Computed values

With MACE-MPA-0 (machine-learned potential), we obtain for Sr2NbZrO6 in P4/mmm a bulk modulus of 159 GPa.
Calculations on LiYTa in P6_3/mmc (lattice fixed to that of LiScTa) with r2SCAN yield a calculated band gap of 0.00 eV.
With PBE, we obtain for NbWMo2S8 in Pmm2 (remark: doubtful: it includes the strain energy of another functional's geometry) an energy of formation of -0.89 eV per atom.
Calculations on RuIrO4 in Cmmm ((010) in-plane biaxial strain of -1.6%) with r2SCAN yield a strain normal to the (010) plane of 0.832 %.
Calculations on ordered Cu2Sb0.5As0.5 in P4mm with PET-MAD-S 1.6 (machine-learned potential) yield an elastic constant C44 of 10.19 GPa, a Poisson's ratio (Hill average) of 0.412, a longitudinal speed of sound in a polycrystal of 3.987 km/s, a transverse speed of sound in a polycrystal of 1.546 km/s and an elastic Debye temperature of 211.1 K.
With r2SCAN, we obtain for hexagonal diamond Si in P6_3/mmc a calculated band gap of 0.60 eV. In the lab, it shows a band gap of 1.2 eV (4-layer polytype, optical transmission).
Calculations on MnFe3 in R-3m with PBEsol yield a lattice constant a of 7.888 Å, a lattice constant c of 2.389 Å, a density of 8.611 g/cm³ and a mean distance to the nearest neighbour of 2.389 Å.
With r2SCAN, we obtain for hexagonal close-packed Ir a lowest optical phonon at the zone centre (negative if imaginary) of 123.7 cm⁻¹.
With HSE06, we obtain for ordered Cd0.5Hg0.5S in R3m a calculated smallest direct gap of 1.035 eV.
With HSE06@PBE, we obtain for PbSiC2 in R3m a calculated band gap of 1.33 eV.
With PBE, we obtain for KNiPS4 in P42/mnm (+3% biaxial strain in the (001) plane, other dimensions held) a calculated smallest direct gap of 0.845 eV.
Calculations on Nb2TiWO8 in Cm (at 6 GPa) with r2SCAN (remark: doubtful: the cells may differ in a second way, such as a distortion that only some of them made, so their differences needn't come from the stated change) yield a volume of 12.2 Å³ per atom.